Crystal & Space group & Case & Functional & Remark & Result & experiment \\
\hline
Sr2Zr7O16 & R-3 & interstitial Zn & the study of a defect (r²SCAN, against HSE06's band edges) & - & defect formation energy E_f (E_F at midgap, most favorable chemical potentials) 1.58 eV; interstitial E_f at E_F = E_g/2 (elemental chemical potential) 1.58 eV & - \\
Ba2La2O5 & Pnma & - & HSE06 hybrid DFT & - & volume per atom 20.7 A^3/atom & - \\
Pd4GaSi & Pmc21 & - & r2SCAN meta-GGA & - & ρ_calc 10.01 g/cm3; signed distance to the hull of all other phases (positive above) -10 meV atom⁻¹; E_coh 4.66 eV atom⁻¹; D(E_F) 0.24 per eV per atom & - \\
Sc2SiTe & R-3m & - & r2SCAN meta-GGA & - & bulk elastic modulus 72 GPa & - \\
CdAl2Se4 & Fd-3m & neutral Se vacancy, Se-rich & r²SCAN+rVV10 & - & E_form 3.02 eV & - \\
Ba4Hf3S10 & I4/mmm & - & G0W0@r²SCAN (with r²SCAN's spin-orbit coupling added) & - & calculated E_g^dir (G0W0+SOC) 2.07 eV; calculated G₀W₀+SOC gap difference E_g(direct) − E_g(fundamental) 0.30 eV & - \\
Cu2CdGeTe2S2 & C2 & interstitial F & a hydrogen-like model (on r²SCAN's band mass) & a hydrogen-like estimate & acceptor CTL w.r.t. VBM 0.04 eV; depth of the deepest CTL from the closest band edge 0.04 eV & - \\
YFeH4(100) surface & Cmcm & - & r2SCAN meta-GGA & on (100), next to Fe & r2SCAN H2(g) dissociative chemisorption barrier 0.166 eV; E_a(H2* dissociation, r2SCAN) 0.62 eV; r2SCAN saddle-point energy for H2 dissociation 0.17 eV & - \\
SiSe2 & Fdd2 & without spin polarization & r²SCAN+rVV10 & - & volume per atom 27.6 A^3/atom & SiSe2 (Ibam): volume 28.28 Å³/atom (diffraction) \\
Bi7CoSb24Se48 & P1 & - & r²SCAN+rVV10 & - & ρ_calc 6.04 g/cm3; signed distance to the hull of all other phases (positive above) 40 meV atom⁻¹; E_coh 3.03 eV atom⁻¹; D(E_F) 0.15 per eV per atom & - \\
Ga4SbAs3 & P-43m & start: r²SCAN & GW (G0W0@r²SCAN) & - & calculated E_g 0.90 eV & GaAs0.75Sb0.25 (alloy, F-43m): band gap 1.08 eV (film, 300 K, photoemission) \\
SrPdCu(101) surface & Imma & - & r2SCAN meta-GGA & - & DFT-r2SCAN adsorption energy of atomic hydrogen -0.59 eV; DFT-r2SCAN adsorption energy of atomic sulfur -2.758 eV; E_ads(H) − E_ads(S) (r2SCAN) 2.16 eV & - \\